Simulation summary

With PET-MAD-S 1.6 (machine-learned potential), we obtain for TlSbF6 [R-3m] (started as C2/m) an E_f of -2.48 eV/atom.
Calculations on AuPdNiGa [Pmmm] with hybrid DFT (HSE06) (remark: doubtful: it includes the strain energy of another functional's geometry) yield an E_f of -0.37 eV/atom.
With MACE-MPA-0 (machine-learned potential), we obtain for LaNiRuGe2 [I-4m2] a cell volume per atom of 18.3 Å3/atom.
With DFT (r2SCAN), we obtain for Cd2In2O5 [R3m] a directional harmonic mean hole mass ⟨1/mh*⟩⁻¹ of 2.027 m₀.
With HISS+SOC, we obtain for Nb16CuPt [Cmmm] (+1.6% biaxial strain in the (010) plane) a computed VBM–CBM gap of 0.00 eV.
With PET-OMat-S (machine-learned potential), we obtain for Rh4Cu6NiRu [P-1] a bulk modulus of 182 GPa.
In the lab, Y2O3 (Ia-3) shows a volume of 14.87 Å³/atom (diffraction). With sX-LDA, we obtain for A-type Y2O3 [P-3m1] a cell volume per atom of 12.8 Å3/atom.
Calculations on α-La2WO6 (-2.25% biaxial strain in the (001) plane) with r2SCAN+rVV10 yield an effective mass of electrons of 1.45 m₀.
With GAM, we obtain for Co3CuAl3 [R3m] (+3% uniaxial strain along [0001]) a mean density of states in a window of roughly ±0.2 eV centred on EF of 0.699 states/eV per atom, a spin polarisation in the vicinity of the Fermi level of -54.98 % and a largest atomic spin magnetic moment of 1.901 Bohr magnetons.
With DFT (PBEsol), we obtain for V2WFe [Fm-3m] a ν_VRH of 0.297, a polycrystalline longitudinal elastic wave velocity vl of 6.124 km s⁻¹, a polycrystalline transverse sound velocity of 3.289 km s⁻¹ and a Debye temperature from elastic constants of 467.7 K.
With DFT (PBEsol), we obtain for FeTi2Ga2 [P4/mbm] (-1.5% biaxial strain in the (001) plane) a unit-cell edge length a of 6.258 angstrom, a lattice constant c of 3.664 angstrom, a D_calc of 6.736 g cm⁻³, an average nearest-neighbor distance of 2.458 angstrom, a d_min(Ga–first shell) of 2.427 angstrom and a longest Ga bond length in the first coordination shell of 2.662 angstrom.
With MACE-MPA-0 (machine-learned potential), we obtain for VCo5Al2 [R-3m] (remark: without LO-TO splitting) a highest phonon wavenumber at q = 0 (without LO–TO splitting) of 328 cm^-1.
Calculations on ordered In0.8Al0.1Ga0.1P0.6Sb0.4 [C2] (+1.5% shear strain between [100] and [010]) with DFT (r2SCAN) yield a strain energy of 0.751 meV atom⁻¹ and a shear stress component of 0.571 GPa.
With DFT (r2SCAN), we obtain for LiTiIrSn [F-43m] a C44 of 100.0 GPa, a ν_VRH of 0.295, a polycrystalline longitudinal elastic wave velocity vl of 5.090 km s⁻¹, a polycrystalline transverse sound velocity of 2.743 km s⁻¹ and a Debye temperature from elastic constants of 365.8 K.
Calculations on TaTi3P2 [I4mm] with MS-PBEl yield a cell volume per atom of 14.8 Å3/atom.
With rev-vdW-DF2, we obtain for YInI [P-3m1] an E_f of -1.03 eV/atom.
With MACE-MPA-0 (machine-learned potential), we obtain for SrCa2CuSi2O8 [P-3m1] a cell volume per atom of 12.5 Å3/atom.
Calculations on TiNb2Mo [Immm] with r2SCAN-L yield a computed VBM–CBM gap of 0.00 eV.
With rev-vdW-DF2, we obtain for GeIn2Te4 [R-3m] an E_f of -0.19 eV/atom.
Calculations on Ir4B [R-3m] with hybrid DFT (HSE06) yield a computed VBM–CBM gap of 0.00 eV.
Calculations on V4CrMn3 [P4/mmm] with PET-OMat-S (machine-learned potential) yield an E_f of -0.26 eV/atom.
Calculations on KMg4PAs2 [P4/mmm] with DFT (r2SCAN) yield a directional harmonic mean hole mass ⟨1/mh*⟩⁻¹ of 0.649 m₀, a Voigt–Reuss–Hill shear modulus of 12.65 GPa, an E_VRH of 33.36 GPa, a C11 of 93.36 GPa and a C12 of 13.43 GPa.
Calculations on CoCu4In [F-43m] with DFT (PBEsol) yield a net magnetic moment μ of 0.18 Bohr magnetons per atom.
With DFT (PBEsol), we obtain for Co4Ni3 [I4/mmm] (remark: without LO-TO splitting) a highest phonon wavenumber at q = 0 (without LO–TO splitting) of 286 cm^-1.